GGA-PBEsol gives tetragonal Ge3Si (P-4m2) (remark: without LO-TO splitting) a maximum zone-center phonon frequency (no LO-TO splitting) of 395 cm^-1.
PBE0@PBE gives monoclinic Mo3S6Se2W (Pm) (-0.5% axial strain in the [010] direction) a theoretical electronic band gap of 2.02 eV.
HSE predicts that C1b MnPtSb has a maximum site-projected spin moment of 4.311 Bohr magnetons. As measured, it has an ordered moment of 4.02 μB (for Mn, the spin part alone, by x-ray magnetic circular dichroism).
PET-OMAD-S (machine-learned potential) predicts that hexagonal N4Nb3Ta (P-6m2) has a minimum optical phonon frequency ω_min at the Γ point (imaginary modes negative) of 173.7 cm^-1.
GGA-PBEsol gives rhombohedral HgS5Zn4 (R3m) (shear strain of +1.2% between the [0001] and [11-20] directions) a ⟨d_NN⟩ of 2.336 Å, a minimum first-shell coordination distance d_min of S of 2.304 Å and a distance from S to its farthest first-shell neighbor of 2.503 Å.
LDA gives Ru2RhCo (P2/m) a heat of formation of 0.14 eV atom⁻¹.
MACE-MPA-0 (machine-learned potential) predicts that trigonal CdSSeZn (P3m1) has a C44 of 17.19 GPa, a ν_H of 0.330, a polycrystalline longitudinal elastic wave velocity v_l of 4.102 km s⁻¹, a polycrystalline transverse sound velocity of 2.065 km s⁻¹ and a θ_D^el of 235.7 K.
GGA-PBEsol predicts that Ge3Si7 (Imm2) (-0.8% biaxial strain in the (001) plane) has a volume of 20.6 Å³ per atom.